Simulation summary

Formula & Symmetry & System & Method & Remark & V/N [Å³ per atom] & measured \\
\hline
NiRu7 & P-6m2 & - & DFT (r2SCAN) & - & 13 & - \\
Al$_{2}$In$_{2}$NPAs$_{2}$ & C2 & - & DFT (r2SCAN) & - & 21 & - \\
ordered Mg$_{0.2}$Cd$_{0.4}$Hg$_{0.4}$Se & C222$_{1}$ & - & hybrid DFT (HSE06) & - & 29 & - \\
Y2STeH2 & P-3m1 & - & DFT-PBEsol & - & 17 & - \\
NaMnO$_{2}$ & P2/c & +1.5% uniaxial strain along [001] & DFT-PBEsol & - & 11 & unstrained NaMnO2 (C2/m): volume = 10.70 Å³/atom (diffraction) \\
Mo$_{2}$NbVSe$_{8}$ & Pmm2 & - & r2SCAN+D3(BJ) & - & 21 & - \\
CoAg2Cu & P4/mmm & - & DFT-PBEsol & - & 14 & - \\
hcp Ta & P6$_{3}$/mmc & - & EAM (force field) & doubtful: it relaxed to a cell whose proportions differ from the given one's by over 8% & 18 & Ta (P-421m): volume = 18.44 Å³/atom (295 K, diffraction) \\
C$_{18}$H$_{12}$P$_{4}$ & P$\bar{1}$ & - & rVV10 & - & 12 & - \\
NiTa2O6 & P42/mnm & - & PET-OMat-S (machine-learned potential) & - & 12 & volume = 11.33 Å³/atom (diffraction) \\
MoGa$_{2}$ & P6$_{2}$22 & - & PET-OMat-S (machine-learned potential) & - & 18 & - \\
C$_{10}$H$_{4}$F$_{3}$NO$_{2}$S & P2$_{1}$/c & at 8 GPa & HSE06+D3(BJ) & - & 9 & C10H4F3NO2S (P21/c) at ambient pressure: volume = 11.35 Å³/atom (120 K, diffraction) \\
Ta$_{2}$WFe & P4/mmm & spins ferromagnetic & DFT (LDA) & - & 15 & - \\
HfSi$_{3}$C$_{4}$ & P$\bar{4}$3m & Imm2 order with 50% unlike pairs & r2SCAN+rVV10 & - & 12 & - \\
Fe$_{2}$MnNi$_{5}$ & Pmmm & - & DFT-PBEsol & - & 11 & - \\
ordered In$_{0.4}$Al$_{0.6}$As$_{0.2}$P$_{0.8}$ & R3m & - & r2SCAN-L & - & 23 & - \\